DFT results

r2SCAN+rVV10 gives Na2LaScSeS3 (Pm) (-1% biaxial strain in the (010) plane) an atomic volume of 22.9 Å³ per atom. PET-OMAD-S (machine-learned potential) predicts that Sn8Si7C (R3m) has an atomic volume of 25.4 Å³ per atom. When unstrained TaS2 (Fmm2) is measured, the volume is 35.06 Å³/atom (diffraction). r2SCAN+D3(BJ) predicts that 1T-TaS2 (P-3m1, #164) ((0001) biaxial strain, ε = -1.2%) has an atomic volume of 19.0 Å³ per atom. DFT-LDA gives Cd3Hg2Se5 (I-4m2) (+2% uniaxial strain along [100]) an atomic volume of 27.9 Å³ per atom. vdW-DF-cx gives Cs2KRbCa4Sb4 (I4mm) (-1% uniaxial strain along [100]) an atomic volume of 40.7 Å³ per atom. Measurements on FeN (F-43m) find a volume of 9.99 Å³/atom (diffraction). HSE06 hybrid DFT gives tetragonal FeN (I4/mmm, #139) an atomic volume of 9.5 Å³ per atom. r2SCAN meta-GGA gives tetragonal Sc3Pd2Ni (P4/mmm, #123) (uniaxial [110] strain of -1%) an atomic volume of 17.1 Å³ per atom. HSE06 hybrid DFT gives rhombohedral BaPdCdGa (R3m, #160) (uniaxial [0001] strain of -2%) an atomic volume of 26.6 Å³ per atom. r2SCAN meta-GGA gives orthorhombic In3AlAs2Sb2 (Cmm2, #35) an atomic volume of 30.2 Å³ per atom. PET-OMat-S (machine-learned potential) predicts that ErCu4In (F-43m) has an atomic volume of 15.6 Å³ per atom. HSEsol predicts that AgGaCl4 (I-4) has an atomic volume of 28.8 Å³ per atom. r2SCAN0 gives orthorhombic InAl3P2As2 (Amm2, #38) an atomic volume of 22.5 Å³ per atom. PET-OMAD-S (machine-learned potential) predicts that orthorhombic Al3GaN2As2 (Amm2, #38) has an atomic volume of 15.9 Å³ per atom. When unstrained Pd2B (Pnnm) is measured, the volume is 12.47 Å³/atom (diffraction). DFT (PBEsol) predicts that orthorhombic Pd2B (Pnnm, #58) ((100) biaxial strain, ε = -3.6%) has an atomic volume of 12.1 Å³ per atom. Experiment gives In2O3 (R-3c) a volume of 12.61 Å³/atom (diffraction). DFT (PBEsol) predicts that corundum-type In2O3 has an atomic volume of 12.8 Å³ per atom. rVV10 predicts that monoclinic TiPt3S3Se5 (Pm, #6) has an atomic volume of 21.4 Å³ per atom. PET-OMAD-S+D3(BJ) (machine-learned potential) predicts that rhombohedral In2GaAlSb4 (R3m, #160) has an atomic volume of 30.5 Å³ per atom. r2SCAN+rVV10 predicts that HfZrSnTe6 (P3m1) has an atomic volume of 31.7 Å³ per atom. DFT (PBEsol) gives monoclinic Ba2BiSbO2Te3 (Cm, #8) an atomic volume of 28.9 Å³ per atom. DFT-LDA gives trigonal SnPbSi2Te6 (P312, #149) an atomic volume of 30.0 Å³ per atom. DFT-LDA gives tetragonal WNiCu2 (P4mm, #99) an atomic volume of 11.9 Å³ per atom. HSE06 hybrid DFT gives tetragonal WPtCu (P4/nmm, #129) ((110) biaxial strain, ε = +2%) an atomic volume of 14.5 Å³ per atom. DFT (PBEsol) predicts that orthorhombic YNi3Zn2 (Cmmm, #65) has an atomic volume of 14.1 Å³ per atom. DFT (PBEsol) predicts that orthorhombic NbCu (Pmmn, #59) has an atomic volume of 14.8 Å³ per atom. HSE06 hybrid DFT predicts that Ti3Sn (I4/mmm) has an atomic volume of 17.8 Å³ per atom. r2SCAN meta-GGA gives orthorhombic TiNbAl4 (Amm2, #38) an atomic volume of 15.9 Å³ per atom. GFN1-xTB (tight binding) gives trigonal NbWSSe3 (P3m1, #156) an atomic volume of 17.8 Å³ per atom. SevenNet-0 (machine-learned potential) predicts that trigonal ordered Sn0.5Ge0.5 (P-3m1, #164) ((0001) biaxial strain, ε = +1.6%) has an atomic volume of 30.6 Å³ per atom. vdW-DF3-opt1 predicts that rhombohedral Ta2MoN3 (R32, #155) (uniaxial [0001] strain of -1%) has an atomic volume of 10.5 Å³ per atom. DFT-LDA predicts that orthorhombic ordered In0.2Al0.8N (Imm2, #44) has an atomic volume of 11.0 Å³ per atom. When unstrained SiC (P63mc) is measured, the volume is 10.34 Å³/atom (diffraction). WC predicts that 2H-SiC (P6_3mc, #186) ((11-20) biaxial strain, ε = +1.6%) has an atomic volume of 10.8 Å³ per atom. r2SCAN-L gives TiMo (Fd-3m) an atomic volume of 16.0 Å³ per atom.